First-principles data

According to PBE, B1 rubidium fluoride has a K_0 of 25 GPa. As measured, it has a bulk modulus of 27.3 GPa (298 K). According to RPBE, fluorite-type strontium dichloride (biaxially strained by +3% in the (001) plane) has a calculated lowest direct bandgap of 5.547 eV. As measured, unstrained SrCl2 (Fm-3m) has a band gap of 7.5 eV (Cl K and L2). According to PET-OMAD-S (machine-learned potential), CaAl2Si2-type BaMg2As2 (remark: without LO-TO splitting) has an ω_max(Γ) of 257 1/cm. According to r2SCAN+D3(BJ)-ATM, AgCu2In (P-6m2, #187) (remark: doubtful) has a mean Fermi velocity ⟨v_F⟩ of 10.19 10⁵ m/s. At the PET-OMAD-S (machine-learned potential) level, CdHgS2 (Cm) shows a K_0 of 60 GPa. According to PBEsol, boron subphosphide (R-3m, #166) has an electron effective mass m* of 0.37 m_0. According to PET-OMAD-S (machine-learned potential), SrAl4 (Fmmm, #69) has a VRH shear modulus G of 13.40 GPa, a polycrystalline Young's modulus (Hill) of 37.02 GPa, a ν_H of 0.381, a longitudinal wave velocity of the polycrystalline aggregate of 4.833 km s⁻¹, a transverse sound velocity v_t of the polycrystalline aggregate of 2.119 km s⁻¹ and a θ_D from elastic constants of 255.1 K. At the MEAM (force field) level, Li (Im-3m) shows a volume of 22.0 Å³/atom. When it is measured, the volume is 21.61 Å³/atom (293 K, diffraction). At the HSEsol level, zinc-blende ZnTe shows a calculated lowest direct bandgap of 2.146 eV. In experiments on ZnTe (F-43m), the band gap is 2.28 eV (zincblende, 300 K). At the PBEsol level, K2NiF4-type distrontium titanate (-3% (001) biaxial strain, out-of-plane dimension fixed) shows a total energy per atom referenced to zero strain of 28.76 meV/atom and an avg. in-plane stress (+ = tension) of -12.06 GPa. According to PBE, LaMg2 (Fd-3m, #227) has a volume of 28.3 Å³/atom. Experiment gives LaMg2 (Fd-3m) a volume of 28.14 Å³/atom (diffraction). According to r2SCAN, caesium silver antimony chloride double perovskite has a volume of 30.6 Å³/atom. Experiment gives it a volume of 30.32 Å³/atom (213 K, diffraction). At the CHGNet 0.3.0 (machine-learned potential) level, titanium(II) bromide (Fm-3m, #225) shows a volume of 25.3 Å³/atom. At the PBEsol level, B2AsSb (R3m, #160) (+0.75% strain applied along the [0001] axis) shows a K_0 of 116 GPa. At the PBEsol level, LiNbO3-type lithium osmate shows an elastic tensor component C33 of 254.2 GPa, an elastic tensor component C44 of 116.9 GPa, a ν_H of 0.281, a longitudinal wave velocity of the polycrystalline aggregate of 5.881 km s⁻¹, a transverse sound velocity v_t of the polycrystalline aggregate of 3.244 km s⁻¹ and a θ_D from elastic constants of 504.1 K. At the vdW-DF-C09 level, Al3PSb2 (P3m1, #156) shows a heat of formation of -0.22 eV per atom. At the rev-vdW-DF2 level, B2 SiOs (remark: doubtful) shows a mean Fermi velocity ⟨v_F⟩ of 9.067 10⁵ m/s. According to CHGNet 0.3.0 (machine-learned potential), Cu3Au-type PdCu3 has a minimum optical phonon frequency ω_min at the Γ point (imaginary modes negative) of 105.1 1/cm. At the GW (G0W0 from PBEsol) level, cubic BAs (F-43m) (+2.4% biaxial strain in the (111) plane) shows a calculated band gap E_g of 1.63 eV. In experiments on unstrained BAs (zincblende, F-43m), the band gap is 1.83 eV (single crystal, UV-Vis transmission). At the PBEsol level, ZnGeN2 (R-3m) shows an electron effective mass m* of 0.43 m_0. According to rev-vdW-DF2, graphite (carbon) (P63/mmc, #194) (at p = 2 GPa) has a K_0 of 179 GPa. As measured, C (graphite, P63/mmc) at ambient pressure has a bulk modulus of 34 GPa. At the PBEsol on HSE06 bands with spin–orbit coupling level, zinc-blende gallium monoarsenide (biaxially strained by -1.5% in the (111) plane) shows a direction-averaged μ_e at 300 K of 8208 cm² V⁻¹ s⁻¹, a mean electron mobility in the plane of strain at 300 K of 8059 cm² V⁻¹ s⁻¹, a μ_e,⊥(300 K) along the strain-plane normal of 8507 cm² V⁻¹ s⁻¹, a μ_p at 300 K (isotropic average) of 754.1 cm² V⁻¹ s⁻¹, an average hole mobility in the strained plane at 300 K of 1004 cm² V⁻¹ s⁻¹ and a 300 K hole mobility in the direction normal to the strained plane of 254.9 cm² V⁻¹ s⁻¹. When unstrained GaAs (F-43m) is measured, the hole mobility is 380 cm²/(V s). When unstrained GaAs (cubic, F-43m) is measured, the electron mobility is 8500 cm²/(V s) (300 K). According to PBEsol, ZnSiN2 (R-3m) (+1.5% uniaxial strain along [1-100]) has a longitudinal wave velocity of the polycrystalline aggregate of 8.323 km s⁻¹, a transverse sound velocity v_t of the polycrystalline aggregate of 4.572 km s⁻¹ and a θ_D from elastic constants of 740.4 K. According to r2SCAN, columbium (Im-3m, #229) (at p = 6 GPa) has a density of electronic states g(E) within roughly 0.2 eV on either side of the Fermi level of 1.432 states/eV per atom and a mean Fermi velocity ⟨v_F⟩ of 5.947 10⁵ m/s.